Experimentally, Bi8Te9 (R-3m) has a formation enthalpy of -286.9 kJ/mol (powder, 298 K, EMF of concentration cells).
Task: estimate the r²SCAN+rVV10 result for Bi8Te9 [#166] (remark: doubtful: it includes the strain energy of another functional's geometry).
Answer: formation energy -0.24 eV/atom

Q: What does DFT-PBE give for WInO2 [#166] (remark: doubtful)?
A: The mean Fermi velocity is 6.371 10⁵ m/s.

Task: estimate the DFT-r2SCAN result for ordered Ga0.4Al0.6Sb [#119] (external pressure of 6 GPa).
Answer: hole mass (harmonic mean over directions) 0.200 m_e

Task: estimate the DFT-PBEsol result for ordered InGa0.5Al0.5O3 [#187] (under biaxial strain of +3.6% in the (0001) plane).
Answer: static dielectric constant 13.2

Task: estimate the rev-vdW-DF2 result for Sc2Se2Te [#160].
Answer: volume 25.4 Å³/atom

Task: estimate the HSE06@PBE result for NaLiTaNbO6 [R3].
Answer: theoretical band gap 6.19 eV

Task: estimate the DFT-PBE result for Al2MnTe4 [#121] (shear strain of +1.8% between the [001] and [100] directions).
Answer: mean distance to the nearest neighbour 2.669 Å, shortest distance from Mn to its first shell of neighbours 2.710 Å and longest distance from Mn to its first shell of neighbours 2.718 Å

Task: estimate the DFT-PBEsol result for NiIn4 [I4/mmm].
Answer: theoretical band gap 0.00 eV